First-principles data

Q: What does PBE give for the (100) surface of Te8S [C2] (7.4 Å film) (remark: doubtful: it includes the strain energy of another functional's geometry)?
A: The specific surface energy is 0.2 J m-2.

Q: What does HSE06 give for Ag substituting for Si (Ag_Si) (site 1 of 2) in ordered Ge0.25Si0.75O2 [Cmmm] (substitution level 1/6) (remark: doubtful)?
A: The total magnetic moment per cell is 0.000 μ_B and the maximum site-projected spin moment is 0.000 μ_B.

Task: estimate the PBE result for the neutral C vacancy (V_C) (site 2 of 2) in W2C [P-31m] (27-atom host supercell).
Answer: avg. 1NN radial relaxation around the defect (+ outward, − inward) -0.078 Å and displacement d_max of the most displaced host atom 0.084 Å

Q: What does PBE give for the neutral Mg vacancy (V_Mg) in Al2MgO4 spinel [Fd-3m] (28-atom host supercell)?
A: The calculated width of the largest electronic gap close to E_F is 4.393 eV and the calculated E_LUMO − E_HOMO is 0.000 eV.

Task: estimate the PBEsol result for a Heusler ZnCo2Ge(110) slab (4.0 Å slab).
Answer: avg. NN distance r_NN 2.443 Å, film thickness (nucleus to nucleus) 2.616 Å and shortest interatomic distance 2.422 Å

Task: estimate the PBEsol result for Zn substituting for Ag (Zn_Ag) in β-AgI (12.5% Zn substitution).
Answer: cell length a 4.582 Å, lattice constant c 7.455 Å, average distance from the dopant site to its 4 nearest neighbors 2.835 Å and relative variation of the volume per atom 1.046 %

Task: estimate the PBE result for HfPtSi [Pnma].
Answer: cell length a 6.605 Å, lattice parameter b 3.909 Å, lattice constant c 7.586 Å, density 13.62 g/cm3, avg. NN distance r_NN 2.575 Å and shortest interatomic distance 2.488 Å
Experiment gives it a = 6.55, b = 3.881, c = 7.505 Å (quoted from experiment, on the paper's own axes).

Q: What does PBEsol give for a RbGeCl3(100) slab [P21/m] (5.5 Å slab)?
A: The calculated VBM–CBM gap is 3.9 eV.
In experiments on bulk RbGeCl3 (P21/m), the optical gap is 3.9 eV (powder, UV-visible absorption edge).